Computed values

| formula | space group | case | theory | remark | result | observed |
|---|---|---|---|---|---|---|
| Sn₂TiS₆ | C2/m, #12 | sheet, 2 layers | PBE+D3(BJ) | - | calculated electronic band gap 0.49 eV | - |
| FeLiP (100) surface | P4/nmm, #129 | 5.5 Å film | DFT (PBEsol) | doubtful | E_surf 1.86 J m-2 | - |
| NbTa₂N₃ | Imm2, #44 | - | PW91 | - | calculated electronic band gap 0.00 eV | - |
| SnZnO₃ | C2/m, #12 | - | DFT (PBE) | - | average electron effective mass 0.25 m_e | - |
| Sn₃SiGe₂C₆ | Cm, #8 | substitutional B on the Ge site, 1 in 6 | RPBE | doubtful: it includes the strain energy of another functional's geometry | substitution energy 1.81 eV | - |
| Fe3Sn | Fm-3m | neutral Sn vacancy, 32-atom cell | DFT (PBEsol) | - | near-Fermi-level density of states (DOS, window half-width ≈ 0.4 eV) 0.769 states/eV per atom; near-E_F spin polarization -27.45 %; total spin moment m_s of the cell 54.4 μB; maximum spin magnetic moment on a single atom 2.637 μB | - |
| SnCdS₃ (112̄0) surface | R3̄, #148 | 9.9 Å film | DFT (PBE) | - | calculated smallest direct gap 1.263 eV | - |
| ε-FeSi | P2₁3, #198 | - | DFT (PBEsol) | doubtful: the gap is so narrow that the bands may be crossed or inverted | calculated smallest direct gap 0.153 eV | smallest direct gap = 0.08 eV (single crystal, 4.2 K, infrared reflectivity and THz spectroscopy) |
| Rb₂BrI | P4/mmm, #123 | neutral H interstitial, 32-atom cell | DFT (PBEsol) | - | maximum host-atom displacement 0.082 Å | - |
| Pb₇S₆Se (110) surface | C2/m, #12 | 8.3 Å film | DFT (PBEsol) | - | ionization energy 4.74 eV | - |
| Bi₂SnMg | R3m, #160 | substitutional Ga on the Sn site, 1 in 7 | DFT (PBE) | doubtful | near-Fermi-level density of states (DOS, window half-width ≈ 0.4 eV) 0.307 states/eV per atom | - |
| Al₄Sb₃As | P4̄3m, #215 | - | PET-OMat-S (machine-learned potential) | - | Voigt–Reuss–Hill shear modulus 30.33 GPa; Young's modulus (Voigt–Reuss–Hill average) 76.11 GPa; maximum zone-centre phonon frequency ω_max of the modelled cell 341.4 cm⁻¹; formation energy referenced to the F4̄3m phases of AlSb and AlAs 20.61 meV/atom | - |